Benchmark for VI2 (P-3m1)

Lattice constant c: calculated: PBE+D3(BJ) 6.494 Å | expt.: 6.753 Å (CdI2 type); 6.76 Å
Lattice constant a: calculated: PBE+D3(BJ) 4.046 Å | expt.: 4.06 Å (CdI2 type, 298 K); 4.058 Å (CdI2 type)
Formation energy: calculated: PBE+D3 -0.422 eV/atom | expt.: -256.1 kJ/mol, or -0.8848 eV/atom (formation enthalpy, 298.15 K)
Bulk modulus: calculated: PBE+D3(BJ) 22.82 GPa; DFT-LDA 24.31 GPa; PET-OMat-S+D3(BJ) (machine-learned potential) 23.26 GPa | expt.: 27.4 GPa
Density: calculated: PBE+D3 5.6 g/cm³; PBE+D3(BJ) 5.497 g/cm³ | expt.: 5 g/cm³ (273 K); 5.26 g/cm³; 5.25 g/cm³ (X-ray density)